Simulation summary

FeCo$_{5}$ (P$\bar{3}$m1) / DFT-r2SCAN / magnetization M: 2.03 Bohr magnetons per atom
CdZnSSe (Pm), (010) surface, 10.1 Å film / DFT-PBEsol / calculated bandgap: 1.75 eV; vs lab value: Cd0.5Zn0.5S0.5Se0.5 (wurtzite, P63mc): band gap = 2.45 eV (film, 300 K, optical transmission)
Sc$_{8}$C$_{3}$O (R$\bar{3}$m) / DFT-PBEsol / average DOS within approximately ±0.4 eV of the Fermi level: 0.710 states/eV per atom
PtAg$_{7}$ (Fm$\bar{3}$m), neutral v$_{Pt}$, supercell size: 32 atoms / DFT-r2SCAN / mean outward relaxation of the nearest neighbours around the defect: -0.019 Å / largest displacement of a host atom: 0.019 Å
YbCu$_{2}$Si$_{2}$, slab model of the (100) surface, about 8 Å thick, with silver in place of the outermost copper / SOGGA / average DOS within approximately ±0.2 eV of the Fermi level: 0.425 states/eV per atom
La$_{2}$Ir$_{4}$NiGe$_{3}$ (P$\bar{4}$m2) / DFT-r2SCAN / average DOS within approximately ±0.4 eV of the Fermi level: 0.614 states/eV per atom
Zr$_{3}$O$_{2}$ (R$\bar{3}$c), (10$\bar{1}$1) face, 11.5 Å thick film / SevenNet-l3i5 (machine-learned potential) / surface formation energy: 0.66 J m⁻²
scheelite-type strontium molybdate, H$_{O}$, doped with 2.5% hydrogen / DFT-PBEsol (remark: doubtful: differences from other cells or methods may come from unequal k-meshes, smearings or other settings) / maximum local spin moment: 0.415 μ_B
kotulskite (palladium monotelluride), Se$_{Pd}$, 1 out of 16 / r²SCAN+D3(BJ)-ATM / average DOS within approximately ±0.4 eV of the Fermi level: 0.514 states/eV per atom
Sc$_{2}$PdAg (P4/mmm) / vdW-DF3-opt2 (remark: doubtful: it includes the strain energy of another functional's geometry) / E$_{form}$: -0.62 eV/atom
Cs$_{2}$RbScF$_{6}$, slab model of the (110) surface, thickness t ≈ 13 Å (ordered-cell indices), Cl substitution at the outermost F sites / DFT-PBEsol / mean distance to the closest neighbouring atom: 2.322 Å / vertical height h between the lowest and highest atoms: 13.25 Å / d$_{NN}$ between a substituted site and the rest of the film: 2.433 Å
AuTlBr$_{4}$ (C2/m) / DFT (LDA) (remark: doubtful) / reciprocal of the direction-averaged inverse hole effective mass: 1.174 m_e
BaSr$_{2}$Ti$_{3}$O$_{9}$ (P4/mmm), neutral v$_{O}$ (site 4 of 4), 30-atom supercell, elemental reference states / MACE-MPA-0+D3(BJ) (machine-learned potential) (remark: doubtful: the cell's symmetry or starting geometry may have kept it from a lower structure) / formation enthalpy: 5.33 eV
BaScAuS$_{3}$ (Cmcm) / GW (G0W0@r²SCAN) / calculated widest band gap in the vicinity of the Fermi level: 2.157 eV / calculated HOMO-LUMO gap: 2.157 eV
GaTaO4 (Pna21), (010) surface, 9.3 Å film / TM / valence band maximum below the vacuum level: 7.98 eV
VMo3 (Fm-3m), (110) surface, 4.4 Å film / DFT-HSE06 / average DOS within approximately ±0.2 eV of the Fermi level: 0.870 states/eV per atom
Sr$_{9}$In$_{3}$O$_{2}$ (P$\bar{3}$m1), Ba$_{Sr}$ (12-fold site), 1 out of 18 / DFT-HSE06 / ΔE$_{sub}$: 0.03 eV
InAl5Sb2As4 (Pm) / DFT-r2SCAN / Sb–neighbour distance averaged over the 4 closest atoms: 2.640 Å / As–neighbour distance averaged over the 4 closest atoms: 2.525 Å
In2TaNbO8 (P2) / DFT-HSE06 / reciprocal of the direction-averaged inverse hole effective mass: 1.874 m_e / mixing enthalpy with respect to P2/c InTaO$_{4}$ and P2/c InNbO$_{4}$: -0.053 meV atom⁻¹
monoclinic trinickel tetraselenide, (001) face, 15.8 Å thick film / DFT-r2SCAN / surface formation energy: 0.93 J m⁻²
TlZnCl3 (C2/m), (001) surface, 14.6 Å film / HSE12 (remark: doubtful: the cell may not be fully relaxed) / valence band maximum below the vacuum level: 8.06 eV
Fe2CoGa (P4/mmm), neutral Fe vacancy, 32-atom cell / DFT-r2SCAN / mean outward relaxation of the nearest neighbours around the defect: -0.022 Å / largest displacement of a host atom: 0.079 Å
Ta$_{2}$Sn$_{3}$S$_{2}$Se$_{8}$ (P3m1), N$_{S}$ (next to 3 Ta), 1 out of 6 / HSE06+D3(BJ) / average DOS within approximately ±0.4 eV of the Fermi level: 0.241 states/eV per atom
GaAlPSb (Cm), (010) face, 10.2 Å thick film / r²SCAN+rVV10 / electron affinity (EA): 3.92 eV
Mn$_{2}$CoZn (P4mm), (110) face, 8.0 Å thick film / DFT-HSE06 (remark: doubtful) / work function Φ: 4.66 eV
CdAl$_{4}$P$_{4}$S (Cm) / DFT-r2SCAN / lattice constant a: 6.750 Å / unit-cell edge length b: 3.900 Å / unit cell dimension c: 16.30 Å / crystal density: 2.940 g cm⁻³ / mean distance to the closest neighbouring atom: 2.366 Å / P–neighbour distance averaged over the 4 closest atoms: 2.384 Å
AlGa3Sn4Te4 (Pm) / r²SCAN+D3(BJ) / volume per atom: 32.3 Å3/atom
ZnPS$_{3}$ (R$\bar{3}$), 2D slab, 1-layer slab / DFT (LDA) / valence band maximum below the vacuum level: 6.14 eV
ScAg$_{8}$ (I4/mmm), neutral Sc$_{Ag}$ (next to 11 Ag and 1 Sc), supercell size: 27 atoms / DFT-HSE06 / average DOS within approximately ±0.4 eV of the Fermi level: 0.415 states/eV per atom
BeCuGaSe$_{3}$ (Cm), (010) face, 5.7 Å thick film / DFT-PBEsol / electron affinity (EA): 4.52 eV
YSc$_{4}$Pd$_{5}$ (P4/mmm), (101) face, 13.0 Å thick film / r²SCAN+SOC / average DOS within approximately ±0.2 eV of the Fermi level: 0.588 states/eV per atom
indium phosphide, slab model of the (100) surface, about 14 Å thick, with nitrogen in place of the outermost phosphorus / DFT (LDA) / valence band maximum below the vacuum level: 5.19 eV